Computed values

Task: estimate the GGA-PBEsol result for ZrTiN2 [P4/mmm].
Answer: B$_{0}$ 277 GPa

Task: estimate the GGA-PBE result for Sr$_{2}$TiSnO$_{6}$ [I4/m] (under uniaxial strain of +2% in the [001] direction).
Answer: conduction-band effective mass 0.56 m₀

Task: estimate the GGA-PBEsol result for GdGaO$_{3}$ [C2/m].
Answer: formation energy from the elements -2.72 eV per atom

Q: What does LDA give for TlSe [I4/mcm] (remark: doubtful)?
A: The single-crystal elastic constant C44 is 13.38 GPa, the Poisson's ratio (Voigt–Reuss–Hill average) is 0.310, the longitudinal sound speed in the polycrystalline material is 2.487 km/s, the transverse elastic wave velocity in the polycrystal is 1.306 km/s and the Debye temperature (elastic) is 146.1 K.
Experiment gives it a Debye temperature of 180 K (tetragonal).

Task: estimate the HSE result for zinc blende InN.
Answer: calculated bandgap energy 0.52 eV
When it is measured, the band gap is 0.61 eV (zincblende, direct).

Task: estimate the PW91 result for BaPbTi$_{2}$O$_{6}$ [Amm2].
Answer: calculated smallest valence-to-conduction band gap at the same k-point 1.806 eV

Task: estimate the MACE-MPA-0 (machine-learned potential) result for WNiAl2 [Fm-3m].
Answer: Hill-averaged shear modulus G$_{H}$ 41.07 GPa, E$_{VRH}$ 114.7 GPa, single-crystal elastic constant C11 215.8 GPa, single-crystal elastic constant C12 169.9 GPa, single-crystal elastic constant C44 60.56 GPa and Poisson's ratio (Voigt–Reuss–Hill average) 0.397

Q: What does GGA-PBEsol give for P2O5 [Fdd2]?
A: The a is 8.134 angstrom, the lattice parameter b is 16.43 angstrom, the length of lattice vector c is 5.396 angstrom, the ρ is 2.615 g/cm³ and the mean distance to the closest neighbouring atom is 1.512 angstrom.
When it is measured, a = 8.115, b = 16.314, c = 5.265 Å (diffraction, on the paper's own axes) and the density is 2900 kg/m³ (three-dimensional framework form).

Q: What does PET-MAD-S 1.6 (machine-learned potential) give for TiZrMoSi$_{6}$ [P2]?
A: The lowest optical-branch frequency at the BZ center (negative for an imaginary mode) is 154.8 cm-1.

Task: estimate the GGA-PBEsol result for AuIn$_{2}$Sb$_{2}$ [P-3m1] (at p = 0.5 GPa) (remark: doubtful).
Answer: electronic DOS in a window of about ±0.2 eV centered on the Fermi energy 0.483 states/eV per atom

Q: What does r²SCAN give for CaB2CrO6 [R-3]?
A: The maximum site-projected spin moment is 2.180 μB.

Q: What does PET-OMat-S (machine-learned potential) give for Ni3Cu3Sb2 [Pmm2]?
A: The lowest optical-branch frequency at the BZ center (negative for an imaginary mode) is 69.57 cm-1.

Task: estimate the SevenNet-l3i5 (machine-learned potential) result for PbRu$_{2}$SnO$_{6}$ [P4/mmm].
Answer: cell volume per atom 12.7 A^3/atom

Task: estimate the GGA-PBEsol result for MgSiPAs [R3m].
Answer: a 3.894 angstrom, length of lattice vector c 20.28 angstrom, ρ 2.961 g/cm³, mean distance to the closest neighbouring atom 2.349 angstrom, shortest P–neighbor distance in the first coordination shell 2.410 angstrom and longest P bond length in the first coordination shell 2.582 angstrom

Task: estimate the PET-MAD-S 1.6 (machine-learned potential) result for Co$_{3}$NiSi$_{4}$ [R3] (under uniaxial strain of +1.2% in the [0001] direction).
Answer: cell volume per atom 10.6 A^3/atom

Q: What does MACE-MPA-0 (machine-learned potential) give for Zn$_{6}$S$_{3}$Se$_{2}$Te [P3m1]?
A: The lowest optical-branch frequency at the BZ center (negative for an imaginary mode) is 29.62 cm-1.

Task: estimate the GGA-PBE result for C15 HfW$_{2}$.
Answer: formation energy from the elements -0.17 eV per atom

Q: What does vdW-DF-cx give for MgGeO2 [C2/m] (remark: doubtful: it includes the strain energy of another functional's geometry)?
A: The formation energy from the elements is -2.00 eV per atom.

Q: What does r²SCAN give for Rb$_{2}$NiC$_{2}$O$_{6}$ [Fdd2]?
A: The maximum site-projected spin moment is 1.650 μB.

Task: estimate the optB88-vdW result for AlB$_{2}$N$_{3}$ [Cmc2$_{1}$] (at p = 8 GPa) (remark: doubtful).
Answer: reciprocal of the direction-averaged inverse hole effective mass 1.137 m₀

Task: estimate the WC result for zinc blende AlP (at p = 6 GPa).
Answer: cell volume per atom 19.5 A^3/atom

Task: estimate the RPBE result for AuSbBiBr [P3m1] (at p = 2 GPa).
Answer: calculated bandgap energy 0.00 eV

Task: estimate the GGA-PBEsol result for Ga$_{2}$AlPAs$_{2}$ [I-4m2] ((100) in-plane biaxial strain of -3.6%).
Answer: reciprocal of the direction-averaged inverse hole effective mass 0.196 m₀, strain energy per atom 29.82 meV per atom and mean in-plane stress (negative in compression) -6.112 GPa

Task: estimate the GGA-PBE result for TiNbNi$_{4}$Al$_{2}$ [P4/mmm].
Answer: electronic DOS in a window of about ±0.2 eV centered on the Fermi energy 0.857 states/eV per atom

Task: estimate the r²SCAN result for hcp Al [P6$_{3}$/mmc] ((0001) in-plane biaxial strain of -1%) (remark: without LO-TO splitting).
Answer: highest Γ-point phonon frequency 333 cm-1

Task: estimate the PBEsol+D3(BJ) result for BaAlSiH [P3m1] ((10-10) in-plane biaxial strain of +3%) (remark: without LO-TO splitting).
Answer: highest Γ-point phonon frequency 1251 cm-1

Q: What does BLYP give for ScAl$_{3}$C$_{3}$ [P6$_{3}$/mmc] ((0001) in-plane biaxial strain of +2.25%) (remark: without LO-TO splitting)?
A: The highest Γ-point phonon frequency is 775 cm-1.

Task: estimate the GW (G₀W₀@PBE) result for 3C-SiC (at p = 7.5 GPa).
Answer: calculated bandgap energy 2.22 eV
In the lab, SiC (3C, F-43m) at ambient pressure shows a band gap of 2.2 eV (bulk).

Task: estimate the GGA-PBE result for HfZr$_{2}$VN$_{4}$ [P4mm] ((001) in-plane biaxial strain of -1%).
Answer: a 3.160 angstrom, length of lattice vector c 9.010 angstrom, ρ 8.637 g/cm³, mean distance to the closest neighbouring atom 2.174 angstrom, shortest Zr–neighbor distance in the first coordination shell 2.159 angstrom and longest Zr bond length in the first coordination shell 2.401 angstrom

Task: estimate the GGA-PBE result for Ge$_{3}$Sc$_{2}$Se$_{3}$Te$_{3}$ [C2/m] (at p = 0.5 GPa) (remark: doubtful: the gap is so narrow that the bands may be inverted).
Answer: conduction-band effective mass 0.58 m₀

Task: estimate the GGA-PBEsol result for Al$_{2}$B$_{3}$N$_{4}$P [Imm2].
Answer: calculated bandgap energy 0.82 eV

Task: estimate the GGA-PBEsol result for RuW$_{7}$ [Im-3m] (under uniaxial strain of -1.6% in the [111] direction).
Answer: a 6.264 angstrom, ρ 18.76 g/cm³, mean distance to the closest neighbouring atom 2.674 angstrom, shortest W–neighbor distance in the first coordination shell 2.674 angstrom, longest W bond length in the first coordination shell 2.725 angstrom and mean lateral strain ε$_{lat}$ 0.489 %